Computed values

SevenNet-l3i5 (machine-learned potential) gives Sr$_{2}$PtSeO$_{6}$ (C2/m, no. 12) a Voigt–Reuss–Hill shear modulus of 23.67 GPa, a polycrystalline Young's modulus (Hill) of 62.53 GPa, a Poisson's ratio (Voigt–Reuss–Hill average) of 0.321, a polycrystalline longitudinal sound velocity of 3.903 km/s, a polycrystalline shear wave velocity of 2.004 km/s and a θ$_{D}$ from the mean sound velocity of 268.8 K.
PBE+D3(BJ) gives ZnMgBr$_{2}$I$_{2}$ (Pmm2, no. 25) (remark: doubtful) a lattice parameter c of 11.97 Å.
LDA gives SnGe (I$\bar{4}$m2, no. 119) (under uniaxial strain of +2% in the [110] direction) a calculated energy band gap of 0.00 eV.
PBEsol gives InAlPAs (R3m, no. 160) ((0001) in-plane biaxial strain of +2%) (remark: without LO-TO splitting) an ω$_{max}$(Γ) of 353 1/cm.
GFN1-xTB (tight binding) predicts that In$_{2}$AsP (P3m1, no. 156) ((0001) in-plane biaxial strain of +1%) has an atomic volume of 27.6 A^3/atom.
PBEsol predicts that W$_{2}$MoSi$_{6}$ (C222, no. 21) (under uniaxial strain of -1.5% in the [001] direction) has a lowest zone-centre optic mode frequency (negative when imaginary) of 158.0 1/cm.
PBE predicts that ZrMoSe5 (Pm) (at 2.5 GPa) (remark: doubtful: the cells may differ in a second way, such as a distortion that only some of them made, so their differences needn't come from the stated change) has an a-axis lattice constant of 9.149 Å, a unit cell dimension b of 3.672 Å, a lattice parameter c of 10.98 Å, a theoretical density of 5.496 g cm⁻³, a mean NN distance of 2.482 Å and a d$_{avg}$ (Zr site to first-shell neighbours) of 2.756 Å.
LDA predicts that VNb$_{2}$GeSi$_{5}$ (I4mm, no. 107) (at 3 GPa) has an atomic volume of 13.8 A^3/atom.
PBE gives SiC (P3m1, no. 156) (at 3 GPa) an atomic volume of 10.3 A^3/atom. As measured, SiC (51-layer polytype, R3m) at ambient pressure has a volume of 10.34 Å³/atom (diffraction).
r2SCAN+rVV10 gives LiNbO3 (C2/m) (+1% uniaxial strain along [010]) a calculated energy band gap of 3.95 eV. In the lab, unstrained LiNbO3 (R3c) shows an optical gap of 3.9 eV (single crystal).
PBE+D3(BJ) gives PtNiTe$_{2}$ (R3m, no. 160) (biaxially strained by +1% in the (0001) plane, cell otherwise fixed) a mean NN distance of 2.552 Å, a d$_{min}$(Te–first shell) of 2.492 Å and a longest Te bond length in the first coordination shell of 2.621 Å.
vdW-DF2 gives Zr2CoNiIn (Cmmm) (-1.5% biaxial strain in the (001) plane) a DOS within ~0.2 eV of E$_{F}$ of 0.773 states/eV per atom.
PBE gives Cu$_{2}$BiSb (P$\bar{6}$m2, no. 187) ((0001) in-plane biaxial strain of -2%) a DOS within ~0.2 eV of E$_{F}$ of 0.415 states/eV per atom, a Fermi velocity averaged over the Fermi surface of 8.101 10⁵ m/s and a strain energy E$_{s}$ of 7.613 meV per atom.
PET-MAD-S 1.6 (machine-learned potential) gives AgWO$_{3}$ (Pm$\bar{3}$m, no. 221) a lowest zone-centre optic mode frequency (negative when imaginary) of 95.30 1/cm.
MACE-MPA-0 (machine-learned potential) predicts that SrCaHf$_{2}$O$_{6}$ (P4/mmm, no. 123) has a bulk elastic modulus of 167 GPa.
vdW-DF-cx predicts that WReS$_{4}$ (P$\bar{6}$m2, no. 187) has a DOS within ~0.2 eV of E$_{F}$ of 0.626 states/eV per atom and a maximum local spin moment of 0.000 Bohr magnetons.
PBE predicts that InAlN$_{2}$ (R3m, no. 160) (+1.6% strain along [0001], no Poisson relaxation) has an average electron effective mass of 0.09 m_0.
SevenNet-0 (machine-learned potential) gives Mg$_{2}$AsO$_{5}$ (Pnnm, no. 58) (under uniaxial strain of -3% in the [010] direction) a strain energy E$_{s}$ of 2.799 meV per atom and a uniaxial tensile stress (negative in compression) of -2.104 GPa.
PBE+D3(BJ) gives WMoSe$_{2}$Te$_{2}$ (P3m1, no. 156) (biaxially strained by +2.25% in the (0001) plane, cell otherwise fixed) a directional harmonic mean hole mass ⟨1/m$_{h}$*⟩⁻¹ of 0.914 m_0, a strain energy E$_{s}$ of 12.61 meV per atom and a direction-averaged in-plane stress σ$_{ip}$ (positive for tension) of 4.016 GPa.
rev-vdW-DF2 predicts that Ge2TeS (P4/mmm) has a heat of formation of -0.17 eV/atom.
LDA predicts that SnPN3 (Amm2) has an average electron effective mass of 0.51 m_0.
r2SCAN predicts that TaNb$_{3}$N$_{4}$ (P$\bar{6}$m2, no. 187) (under uniaxial strain of +1.6% in the [11$\bar{2}$0] direction) has a calculated energy band gap of 0.00 eV.
r2SCAN gives Na$_{2}$H$_{8}$AsPO$_{10}$ (Pm, no. 6) (at 9 GPa) an a-axis lattice constant of 4.839 Å, a unit cell dimension b of 6.786 Å, a lattice parameter c of 5.585 Å, a theoretical density of 2.898 g cm⁻³, a mean NN distance of 1.256 Å and a d$_{min}$(O–first shell) of 0.979 Å.
SevenNet-0 (machine-learned potential) predicts that Ga$_{5}$P$_{2}$As$_{2}$Sb (R3m, no. 160) has a heat of formation of -0.31 eV/atom.